Computed values

Calculations on GdN (space group Fm-3m) with PW91 yield a mean density of states in a window of roughly ±0.4 eV centred on E<sub>F</sub> of 0.064 states/eV per atom, a spin polarisation in the vicinity of the Fermi level of 65.58 % and a maximum local spin moment of 7.122 μ_B. In experiments on GdN (Fm-3m), the ordered moment is 7 μB (film, 79.4 nm, for Gd, SQUID saturation magnetisation).

With rev-vdW-DF2, we obtain for HfZrBr<sub>3</sub>Cl<sub>3</sub> (space group P31m, no. 157) (1 + 1 superlattice) (remark: doubtful) a mean density of states in a window of roughly ±0.4 eV centred on E<sub>F</sub> of 0.303 states/eV per atom.

Calculations on WReSe<sub>4</sub> (space group P-6m2, no. 187) with PBE yield a mean density of states in a window of roughly ±0.4 eV centred on E<sub>F</sub> of 0.486 states/eV per atom.

Calculations on rhombohedral Bi with PBEsol+D3 (remark: doubtful: the k-mesh, or the interpolation on it, may be too coarse) yield a mean density of states in a window of roughly ±0.4 eV centred on E<sub>F</sub> of 0.204 states/eV per atom.

With LDA, we obtain for Cu4CoNiSn2 (space group Amm2) (1 + 1 superlattice) a mean density of states in a window of roughly ±0.4 eV centred on E<sub>F</sub> of 0.541 states/eV per atom.

With LDA, we obtain for ZrWSn<sub>2</sub>Se<sub>4</sub>S<sub>4</sub> (space group C2/m, no. 12) (1 + 1 superlattice) a mean density of states in a window of roughly ±0.4 eV centred on E<sub>F</sub> of 0.427 states/eV per atom.

With LDA, we obtain for PdPtGeSi (space group Pm, no. 6) (2 + 2 superlattice) a mean density of states in a window of roughly ±0.4 eV centred on E<sub>F</sub> of 0.271 states/eV per atom.

Calculations on ordered GaSb<sub>0.75</sub>P<sub>0.25</sub> (space group P-43m, no. 215) with LDA yield a mean density of states in a window of roughly ±0.4 eV centred on E<sub>F</sub> of 0.037 states/eV per atom.

Calculations on 1T-TiS<sub>2</sub> with LDA yield a mean density of states in a window of roughly ±0.4 eV centred on E<sub>F</sub> of 0.230 states/eV per atom.

Calculations on fcc Pd with PBE+SOC (remark: doubtful) yield a mean density of states in a window of roughly ±0.4 eV centred on E<sub>F</sub> of 1.653 states/eV per atom.

Calculations on ordered Hf<sub>0.5</sub>Ti<sub>0.5</sub>C (space group P-6m2, no. 187) with LDA yield a mean density of states in a window of roughly ±0.4 eV centred on E<sub>F</sub> of 0.148 states/eV per atom.

Calculations on PdAu (space group P-6m2, no. 187) with PBEsol yield a mean density of states in a window of roughly ±0.4 eV centred on E<sub>F</sub> of 0.679 states/eV per atom.

Calculations on In<sub>2</sub>Al<sub>2</sub>P<sub>2</sub>BiSb (space group Pm, no. 6) (1 + 1 superlattice) with r²SCAN yield a mean density of states in a window of roughly ±0.4 eV centred on E<sub>F</sub> of 0.134 states/eV per atom.

Calculations on Pt3PdSi4 (space group Pm) with r²SCAN yield a mean density of states in a window of roughly ±0.4 eV centred on E<sub>F</sub> of 0.233 states/eV per atom.

Calculations on TaNb<sub>2</sub>C<sub>3</sub> (space group Cm, no. 8) with PBE yield a mean density of states in a window of roughly ±0.4 eV centred on E<sub>F</sub> of 0.757 states/eV per atom.

With PBE, we obtain for NiPtFe2 (space group P4/mmm) (1 + 1 superlattice) a mean density of states in a window of roughly ±0.4 eV centred on E<sub>F</sub> of 0.820 states/eV per atom, a spin polarisation in the vicinity of the Fermi level of -51.90 % and a maximum local spin moment of 2.785 μ_B.